Calculated properties

SCAN predicts that rhombohedral AlLaO3 (R-3c, #167) (under 8 GPa) has a theoretical band gap of 4.43 eV. Experiment gives AlLaO3 (perovskite, R-3c) at ambient pressure a band gap of 5.6 eV.
LDA predicts that PtHfSi (F-43m, #216) has a theoretical band gap of 1.38 eV.
PBE0@PBE predicts that Al2InP3 (I-4m2, #119) (fixed InAl2As3 cell) has a theoretical band gap of 2.76 eV.
r²SCAN gives alpha-GeTe (R3m, #160) (under biaxial strain of +2% in the (0001) plane, other dimensions fixed) a theoretical band gap of 0.72 eV. Measurements on unstrained GeTe (R3m) find an optical gap of 0.5 eV.
GW (G₀W₀@PBE) predicts that BeTe (F-43m, #216) (biaxially strained by +1.5% in the (001) plane) has a theoretical band gap of 2.58 eV. Measurements on unstrained BeTe (zinc blende, F-43m) find a band gap of 2.8 eV (300 K, indirect, optical reflection).
GW (G₀W₀@PBEsol) gives rutile-type SiO2 (under 2 GPa) a theoretical band gap of 8.37 eV. In experiments on SiO2 (P42/mnm) at ambient pressure, the optical gap is 8.75 eV (single crystal, 290 K, optical absorption threshold).
HSE predicts that In3BP4 (P-43m, #215) has a theoretical band gap of 1.14 eV.
GW (G₀W₀@PBE) predicts that rock-salt BaTe (Fm-3m) (-1% biaxial strain in the (110) plane) has a theoretical band gap of 2.42 eV.
HSE06@PBE predicts that matlockite-type BaFBr (P4/nmm, #129) has a theoretical band gap of 5.99 eV. Measurements on it find a band gap of 8.3 eV (excitation spectrum threshold).
HSE06@PBE gives zincblende CdSe (biaxially strained by +1.6% in the (001) plane) a theoretical band gap of 1.27 eV. Measurements on unstrained CdSe (sphalerite, F-43m) find a band gap of 1.7 eV (300 K, direct).
HSE06@PBE predicts that Zn2SSe (P3m1) (+0.8% biaxial strain in the (0001) plane) has a theoretical band gap of 2.63 eV.
GGA-PBEsol gives O3-NaRhO2 (R-3m) a theoretical band gap of 1.19 eV. Experiment gives NaRhO2 (R-3m) a band gap of 1.8 eV (298 K, UV-vis diffuse reflectance).